Ba2GaSe4 (#14) | revPBE+D3 | calculated direct gap Eg^dir: 1.03 eV [measured: band gap 1.63 eV (UV/vis/NIR diffuse reflectance)]
TlAsSe2 (#14) | r2SCAN0 | enthalpy of formation: -0.31 eV atom⁻¹